Calculated properties

Crystal, Space group, System, Functional, Remark, Result, measured
RuRhAl2, "P2/m, No. 10", -, r2SCAN, -, heat of formation -1.0 eV per atom, -
InCr3O4Cl4, -, "sheet, +0.75% biaxial strain in its plane", PBEsol, doubtful, ionization energy 5.6 eV, -
Mg2Zn3O5, R3m, -, PBE, -, heat of formation -1.9 eV per atom, -
CaMgMn2Bi4, "Pmm2, No. 25", -, r2SCAN, -, net spin moment 0.0 Bohr magnetons per atom, -
Sb2SeTe2, -, "sheet, +0.5% biaxial strain in its plane", PBE, -, ionization energy 5.1 eV, -
M'-YTaO4, P2/c, +1.2% biaxial strain in the (010) plane, HSE06@PBE, -, calculated min. direct gap 6.340 eV, unstrained YTaO4 (C2/c): band gap = 5.0 eV (transmittance)
Cs2AuPCl6, "P4/mmm, No. 123", -, PET-MAD-S 1.6 (machine-learned potential), -, bulk modulus 28 GPa, -
Tl2As2SnS6, "P-3, No. 147", -1.2% biaxial strain in the (0001) plane, GLLB-SC, -, electron band mass 0.42 m0, -
Co2Cu, "I4/mcm, No. 140", -, LDA, -, density of states within about 0.2 eV of the Fermi energy 1.220 states/eV per atom; spin polarization near EF -71.49 %; highest spin moment of any atom 1.647 μ_B, -
rocksalt tin monosulfide, "Fm-3m, No. 225", -, r2SCAN, -, bulk modulus 59 GPa, SnS (gamma): bulk modulus = 86 GPa
ordered In0.5Al0.5P, "P-4m2, No. 115", +2.4% uniaxial strain along [001], HSE06@PBE, -, calculated min. direct gap 2.434 eV, "In0.5Al0.5P (zincblende random alloy, F-43m): smallest direct gap = 2.6 eV (film, low-temperature optical absorption)"
Hf2ZrCr2N5, "R3m, No. 160", +1% biaxial strain in the (0001) plane, TPSS, -, density of states within about 0.2 eV of the Fermi energy 0.252 states/eV per atom; spin polarization near EF -34.33 %; highest spin moment of any atom 2.439 μ_B, -